DFT results

ZrCoGa$_2$ in Cmcm, No. 63; r2SCAN meta-GGA; volume per atom 15.2 Å³/atom
NiAs-type AlAs in P63/mmc, -2% uniaxial strain along [0001]; TPSS; volume per atom 18.2 Å³/atom; vs measured: unstrained AlAs (F-43m): volume 22.67 Å³/atom (diffraction)